At the r²SCAN level, BaAu6In4 (P-6) shows a mean Bader charge (Ba) of 1.35 e, a mean Bader charge (Au) of -0.65 e and a mean Bader charge (In) of 0.64 e. According to r²SCAN, Na$_3$CmV$_2$O$_8$ (P2$_1$/c) has an energy above hull of 13 meV/atom, a cohesive energy of 5.48 eV/atom, a density of 4.61 g/cm³, a net moment of 0.00 μB per formula unit and a formation energy with spin-orbit coupling of -2.684 eV/atom. According to r²SCAN+U, nickel titanium trioxide (R3c) has a largest spin moment within a sphere of 1.67 μB, a mean spin splitting in the top 1 eV of filled states of 0.029 eV, a mean spin splitting in the bottom 1 eV of empty states of 0.022 eV and a best other order less best altermagnet of 2.5 meV per magnetic atom. When NiTiO3 (R-3) is measured, the ordered moment is 2.25 μB (for Ni). According to r²SCAN, CeCo3B2 (P6/mmm) has a resistivity times mean free path along worst axis of 33.7 ×10⁻¹⁶ Ω m² and a spin polarisation of current of 42 %. According to r²SCAN, MgTaPd$_{14}$ intermetallic (P4/mmm) has a states at Fermi level with spin-orbit coupling of 0.81 per eV per atom. According to r²SCAN, Mg$_{14}$ZrBi intermetallic (Amm2) has a volume of 22.8 Å³ per atom. At the r²SCAN level, SrAg$_4$In$_6$ intermetallic (P-6m2) shows an absorption of a small sphere in water (400 to 700 nm) of 11 μm²/μm³ and an absorption of a small sphere in water (700 to 1350 nm) of 2.6 μm²/μm³. At the r²SCAN level, Sr2Ga3Al5 (Ibam) shows a mean Bader basin volume (Sr) of 19.4 Å³, a mean Bader basin volume (Ga) of 30.0 Å³ and a mean Bader basin volume (Al) of 17.1 Å³. According to r²SCAN+rVV10, C$_3$H$_{11}$N$_{11}$O$_3$ (P-1) has an electron density of states mass of 13 m_e, an effective density of conduction states at 300 K of 1.2e+21 per cm³, a distance to the next conduction band of 0.04 eV, a hole mass of 3.8 m_e, a hole density of states mass of 3.7 m_e and an effective density of valence states at 300 K of 1.8e+20 per cm³. According to r²SCAN+rVV10, Tl$_2$RuBr$_2$Cl$_4$ (C2/m) has a largest spin moment within a sphere of 1.29 μB. According to r²SCAN+rVV10, VSbS$_4$ (C2/m) has a mean Bader basin volume (V) of 9.5 Å³, a mean Bader basin volume (Sb) of 15.2 Å³ and a mean Bader basin volume (S) of 25.5 Å³. According to r²SCAN+U, CaAgCuF$_6$ (calcium silver copper fluoride) (P-1) has an electrons per atom (filled shells, Ag 4d) of 9.3, a band centre from the valence band top (filled shells, Ag 4d) of -2.14 eV, an electrons per atom (filled shells, Cu 3d) of 9.1, a band centre from the valence band top (filled shells, Cu 3d) of -3.00 eV, an electrons per atom (filled shells, F 2p) of 5.7 and a band centre from the valence band top (filled shells, F 2p) of -2.94 eV. According to r²SCAN, Ca$_2$LaMg$_5$ intermetallic (I4/mmm) has a shear modulus of 17.3 GPa, a Young's modulus of 43.9 GPa, a Poisson ratio of 0.26, a density of 2.45 g/cm³, a hydrostatic bulk modulus of 31.1 GPa and a universal anisotropy index of 2.0. According to r²SCAN, alpha-Co$_3$Sn$_2$ has a net magnetic moment of 0.84 μB per atom. According to r²SCAN, NdRhSi3 (I4mm) has an electrons per atom (filled shells, Nd 5d) of 2.3, a band centre from the Fermi level (filled shells, Nd 5d) of -3.29 eV, an electrons per atom (filled shells, Rh 4d) of 8.4, a band centre from the Fermi level (filled shells, Rh 4d) of -3.70 eV, an electrons per atom (filled shells, Si 3p) of 2.7 and a band centre from the Fermi level (filled shells, Si 3p) of -4.05 eV. According to r²SCAN, Ni$_6$RhZn$_2$ intermetallic (C2/m) has a field gradient Vzz (Rh) of -2.86 ×10²¹ V/m², a field gradient's asymmetry (Rh) of 0.17, a field gradient Vzz (Zn) of 1.38 ×10²¹ V/m², a field gradient's asymmetry (Zn) of 0.04, a quadrupole coupling size (Zn) of 4.08 MHz and a highest NQR line (Zn) of 1.22 MHz. At the r²SCAN level, Sc$_{12}$Pt$_6$Bi intermetallic (Im-3) shows a nearest neighbours (Sc–Pt) of 2.50 Å and a nearest neighbours (Sc–Bi) of 3.26 Å. According to r²SCAN, ZrTi$_2$Fe$_9$ intermetallic (R-3m) has a states at the Fermi level per eV per atom of its element (Zr 4d) of 0.35, a states at the Fermi level per eV per atom of its element (Ti 3d) of 0.41 and a states at the Fermi level per eV per atom of its element (Fe 3d) of 0.26. At the r²SCAN level, Nb$_3$V$_8$In intermetallic (P3m1) shows a mean Bader charge (Nb) of 0.40 e, a mean Bader charge (V) of -0.09 e and a mean Bader charge (In) of -0.51 e. According to r²SCAN, LaPt$_2$GaGe (lanthanum platinum gallium germanide) (P4/nmm) has a states at the Fermi level per eV per atom of its element (La 5d) of 0.74, a states at the Fermi level per eV per atom of its element (La 4f) of 0.077, a states at the Fermi level per eV per atom of its element (Pt 5d) of 0.35, a states at the Fermi level per eV per atom of its element (Ga 4s) of 0.026, a states at the Fermi level per eV per atom of its element (Ga 4p) of 0.46 and a states at the Fermi level per eV per atom of its element (Ge 4s) of 0.043. At the r²SCAN level, Nb$_6$Si$_5$ (niobium silicide) (Ibam) shows a colour CIELAB (L*) of 76, a colour CIELAB (a*) of -1, a colour CIELAB (b*) of -1 and a colour CIELAB (C*) of 1. At the r²SCAN level, PdRhF$_6$ (palladium rhodium fluoride) (P2$_1$/c) shows an elastic constant (C11) of 75.4 GPa, an elastic constant (C12) of 51.5 GPa, an elastic constant (C13) of 10.9 GPa, an elastic constant (C22) of 95.6 GPa, an elastic constant (C23) of 10.2 GPa and an elastic constant (C33) of 150 GPa. According to r²SCAN, LuNiSn intermetallic (Pnma) has a states at Fermi level with spin-orbit coupling of 0.45 per eV per atom. At the r²SCAN level, Au$_6$InSb (gold indium antimonide) (I4/mmm) shows an elastic constant (C11) of 140 GPa, an elastic constant (C12) of 74.1 GPa, an elastic constant (C13) of 102 GPa, an elastic constant (C33) of 232 GPa, an elastic constant (C44) of 16.5 GPa and an elastic constant (C66) of 9.0 GPa. At the r²SCAN level, indium trinitrate (Cc) shows an electrons per atom (filled shells, O 2p) of 4.4 and a band centre from the valence band top (filled shells, O 2p) of -3.23 eV. According to r²SCAN, Ba$_5$MnN$_5$ (barium manganese nitride) (C2/m) has an elastic constant (C11) of 79.6 GPa, an elastic constant (C12) of 29.3 GPa, an elastic constant (C13) of 16.2 GPa, an elastic constant (C22) of 75.4 GPa, an elastic constant (C23) of 23.8 GPa and an elastic constant (C33) of 49.3 GPa. At the r²SCAN+rVV10 level, VSeBr (C2/m) shows a nearest neighbours (V–Se) of 2.41 Å and a nearest neighbours (V–Br) of 2.65 Å. According to r²SCAN+rVV10, C$_9$H$_9$ClN$_4$O (P-1) has a quadrupole coupling size (Cl) of 68.3 MHz and a highest NQR line (Cl) of 34.2 MHz. According to r²SCAN, La4PdAg (P4/mcc) has a mean Bader charge (La) of 0.70 e, a mean Bader charge (Pd) of -1.54 e and a mean Bader charge (Ag) of -1.27 e. At the r²SCAN+rVV10 level, Be$_2$Te$_7$Cl$_6$ (Pnnm) shows a mean Bader basin volume (Be) of 1.8 Å³, a mean Bader basin volume (Te) of 35.4 Å³ and a mean Bader basin volume (Cl) of 31.0 Å³. According to r²SCAN+rVV10, BaMnSn$_2$Se$_4$ (barium manganese tin selenide) (Cmcm) has an elastic constant (C11) of 82.4 GPa, an elastic constant (C12) of 40.2 GPa, an elastic constant (C13) of 27.6 GPa, an elastic constant (C22) of 71.2 GPa, an elastic constant (C23) of 33.3 GPa and an elastic constant (C33) of 73.1 GPa. According to r²SCAN, Nb$_6$MoNi intermetallic (I4/mmm) has a reflectance (450 nm) of 60 %, a reflectance (550 nm) of 65 %, a reflectance (633 nm) of 68 % and a reflectance (650 nm) of 69 %.